We ran SevenNet-0 (machine-learned potential) on the (001) surface of MnFeGaAs (P21) (4.7 Å film) and found that its surface energy γ is 0.8 J m⁻².
When a sheet of Fe2AsCl (P4mm) (3 layers) is calculated with PBE+D3(BJ) (remark: doubtful), the vacuum work function is 5.2 eV.
When Zn substituting for Ga (next to 1 Ga and 3 S) in InGaSSe (P3m1) (1 in 8) is calculated with MACE-MPA-0+D3(BJ) (machine-learned potential), the substitutional energy is 0.2 eV.
When cubic MnS<sub>2</sub> (Fd-3m) is calculated with DFT-LDA, the density of states within about 0.4 eV of the Fermi energy is 0.359 states/eV per atom, the near-E<sub>F</sub> spin polarization is -8.15 % and the maximum site-projected spin moment is 3.052 μ_B. As measured, MnS2 (Pa-3) has an ordered moment of 5 μB (for Mn, 4.2 K).
When rhombohedral Sn<sub>2</sub>ZnCdO<sub>6</sub> (R3) is calculated with HSE06 hybrid DFT, the computed band gap is 2.7 eV.
When TaWMo (Fmm2) is calculated with DFT-LDA (remark: doubtful: it includes the strain energy of another functional's geometry), the formation energy per atom is -0.1 eV/atom.
We ran PET-OMat-S (machine-learned potential) on neutral antisite Pb on the Te sublattice (Pb<sub>Te</sub>) (next to 5 Pb and 1 Sn) in tetragonal PbSnTe<sub>2</sub> (P4/nmm) (supercell size: 32 atoms, reference: pure elements) and found that its ΔE<sub>f</sub> is 1.9 eV.
When a Ga atom occupying a Zn lattice site (Ga<sub>Zn</sub>) in tetragonal Al<sub>4</sub>ZnNi (I422) (1 out of 4) is calculated with optB88-vdW, the density of states within about 0.4 eV of the Fermi energy is 0.356 states/eV per atom.
We ran DFT (PBE) on neutral antisite Li on the Na sublattice (Li<sub>Na</sub>) in tetragonal MnLi<sub>2</sub>Na<sub>4</sub>Cl<sub>8</sub> (I4/mmm) (30 atoms/cell) and found that its mean outward relaxation of the nearest neighbours around the defect is -0.106 Å and its max. displacement of host atoms is 0.120 Å.
We ran DFT (PBEsol) on a slab cut parallel to the (11-20) plane of NbB<sub>2</sub> (thickness ≈ 9 Å, Hf substituted for the outermost Nb) and found that its computed band gap is 0.0 eV.
We ran DFT (PBEsol) on Y2ScInN4 (R-3m) and found that its m<sub>e</sub>* is 0.39 m_0.
We ran DFT (PBEsol) on the (110) facet of orthorhombic In<sub>4</sub>Au (Ccce) (11.3 Å slab) and found that its surface energy γ is 0.6 J m⁻².
We ran r2SCAN meta-GGA on a neutral nitrogen monovacancy (next to 3 Al and 1 Ga) in Al1 Ga1 In2 N4 (P3m1) (32-atom cell, μ_i = μ_i(pure element)) (remark: doubtful: it includes the strain energy of another functional's geometry) and found that its ΔE<sub>f</sub> is 4.6 eV.
We ran r2SCAN meta-GGA on PbAs2O6 (P-31m) and found that its computed maximum gap around the Fermi energy is 2.951 eV and its computed HOMO-LUMO gap is 2.951 eV.
We ran WC on a Cd atom occupying a Na lattice site (Cd<sub>Na</sub>) in rhombohedral YNaS<sub>2</sub> (R-3m) (dopant: Cd, 25%) and found that its computed maximum gap around the Fermi energy is 1.540 eV and its computed HOMO-LUMO gap is 0.000 eV. Experimentally, YNaS2 (R-3m) has a band gap of 4.01 eV (doped, band edge in photoluminescence excitation).
When a Ga atom occupying a Si lattice site (Ga<sub>Si</sub>) (site 2 of 3) in monoclinic Ge<sub>3</sub>Si<sub>3</sub>N<sub>8</sub> (Pm) (1 out of 6) is calculated with DFT-LDA (remark: doubtful), the net magnetic moment of the simulation cell (spin only) is 0.306 μ_B and the maximum site-projected spin moment is 0.116 μ_B.